DFT results

## HgZn5S4Te2 in Cm
r²SCAN+rVV10 results
effective mass of electrons: 0.15 m₀

## Sn₂SiN₄ in P2₁/m
GGA-PBEsol results
compression modulus: 152 GPa

## Ag₅Sn in P6̄2m, +2% biaxial strain in the (0001) plane
r²SCAN+D3(BJ) results
D(E) averaged from about 0.2 eV below to about 0.2 eV above EF: 0.317 states/eV per atom
average in-plane stress (σxx + σyy)/2 (tensile > 0): 3.214 GPa

## AgAuSe2 in C2/m
vdW-DF results
remark: doubtful: it relaxed to a cell whose proportions differ from the given one's by over 8%
D(E) averaged from about 0.2 eV below to about 0.2 eV above EF: 0.130 states/eV per atom

## TaNiSi in F4̄3m, at 20 GPa
LAK results
mean atomic volume: 14.0 Å³/atom

## stannite-type Cu₂CdGeTe₄, +1.6% uniaxial strain along [001]
HSE06 hybrid DFT results
calculated minimum direct band gap: 0.716 eV
strain energy: 0.883 meV per atom
uniaxial tensile stress (negative in compression): 0.621 GPa

## HfZrTi₂Si₄ in Pm
AM05 results
mean atomic volume: 15.7 Å³/atom

## Cu₂Ag₂Zn in I4/mmm, on the lattice of Pd2Ag2Zn
PET-OMat-S (machine-learned potential) results
remark: without LO-TO splitting
highest-frequency Γ mode without LO–TO splitting: 166 cm⁻¹

## chalcopyrite AgAlSe2 in I-42d, +2% uniaxial strain along [001]
PET-OMat-S (machine-learned potential) results
remark: without LO-TO splitting
highest-frequency Γ mode without LO–TO splitting: 340 cm⁻¹

## SrCaAl₂Si₂O₈F₂ in C2, -2.25% biaxial strain in the (010) plane
G0W0+BSE results
index of refraction at 589 nm (excitons included): 1.706

## MgYZnGe₂ in P3m1
r²SCAN+SOC results
mean atomic volume: 21.5 Å³/atom

## Ag₂HfWO₆ in R3̄
vdW-DF3-opt2 results
effective mass of electrons: 0.50 m₀

## Cu2ZnZrSe4 in I-4
GGA-PBEsol results
remark: without LO-TO splitting
highest-frequency Γ mode without LO–TO splitting: 261 cm⁻¹

## BaCa₃S₄ in Cmmm
r2SCAN meta-GGA results
a: 8.360 Å
lattice constant b: 11.79 Å
lattice constant c: 4.160 Å
ρ_calc: 3.124 g cm⁻³
mean nearest-neighbour distance: 2.893 Å

## Cd₂MgCaSe₄ in P2/m
r2SCAN meta-GGA results
effective mass of electrons: 0.24 m₀

## RbK₂Cl₃ in P3̄m1
r2SCAN meta-GGA results
lowest q = 0 optical phonon frequency ν_opt (minus sign if imaginary): 65.82 cm⁻¹

## Cs₂LuAgBr₆ in Fm3̄m
GGA-PBEsol results
hole effective mass mh* harmonically averaged over directions: 0.609 m₀
Voigt–Reuss–Hill shear modulus: 9.75 GPa
VRH-averaged elastic modulus E: 26.10 GPa
C11: 42.63 GPa
C12: 19.15 GPa

## Hf3TiC2N2 in P4mm
HSE06 hybrid DFT results
D(E) averaged from about 0.2 eV below to about 0.2 eV above EF: 0.188 states/eV per atom

## K₂NiCl₄ in P4/mmm
PET-OMAD-S (machine-learned potential) results
mean atomic volume: 27.8 Å³/atom

## Ga₃Al₂P₂Sb₃ in R3m
MACE-MPA-0 (machine-learned potential) results
Voigt–Reuss–Hill shear modulus: 28.70 GPa
VRH-averaged elastic modulus E: 74.59 GPa
C11: 104.2 GPa
C12: 42.24 GPa
C13: 35.80 GPa
C33: 121.6 GPa

## LiCuSc₂Te₄ in I4̄2m
DFT-LDA results
remark: doubtful
static k value: 10.3

## NaKSe in P4/nmm
SCAN results
mean atomic volume: 30.0 Å³/atom
expt.: NaKSe (Pnma): volume 28.00 Å³/atom (diffraction)

## Rh3AsP in I212121
r²SCAN+rVV10+SOC results
D(E) averaged from about 0.2 eV below to about 0.2 eV above EF: 0.469 states/eV per atom

## Si₅C in P3m1, +1.6% biaxial strain in the (0001) plane
GGA-PBEsol results
lowest q = 0 optical phonon frequency ν_opt (minus sign if imaginary): 96.16 cm⁻¹